Computed values

Crystal; Space group; expt.; Functional; Remark; Result
LiBaBi; P63/mmc; -; HSE; -; "computed least direct gap 1.16 eV; density 5.88 g/cm³; energy above competing phases -66 meV/atom"
rock salt KBr; Fm-3m; formation enthalpy -393.8 kJ/mol, or -2.0407 eV/atom (B1, 298.15 K); r2SCAN0; -; formation energy -2.05 eV/atom
orthorhombic-I ZrO2; Pbca; ZrO2 (P21/c): formation enthalpy -1101 kJ/mol (at 298.15 K); r2SCAN+rVV10; -; formation energy -3.79 eV/atom
Nb4Au; Fmmm; -; r²SCAN; -; volume 17.8 Å³/atom
Lu2CuSe3Br; P3m1; -; HSE; -; computed least direct gap 2.43 eV
Hg3C2H2; I213; -; HSE06+D3; -; computed band gap 3.89 eV
CsBe3SeI5; C2; -; r2SCAN+rVV10; -; net magnetic moment 0.00 μB/atom
ZrBrCl; Pnma; -; HSE; -; computed band gap 1.07 eV
Ta3Co8Si3; Fm-3m; -; r²SCAN; -; formation energy -0.39 eV/atom
Be(BF4)F; P212121; -; r²SCAN; -; "density 2.38 g/cm³; energy above competing phases 8 meV/atom; cohesive energy 5.26 eV/atom"
InReO4F2; P1; -; r2SCAN+rVV10; -; net magnetic moment 0.00 μB/atom
TaBS4; I41/a; -; r²SCAN; -; formation energy -0.52 eV/atom
Hf3Ni3Sb4; I-43d; -; r²SCAN; -; formation energy -0.60 eV/atom
LiWS2; P-1; -; r²SCAN; -; bulk modulus 91 GPa
full-Heusler MnFe2P; -; -; r²SCAN; -; volume 10.7 Å³/atom
Sm2FeSbO7; Imma; -; r2SCAN+U; 4f moments left out; "largest atomic moment 4.03 μB; magnetisation 0.00 T; lead of parallel spins over the best other order -60 meV per magnetic atom"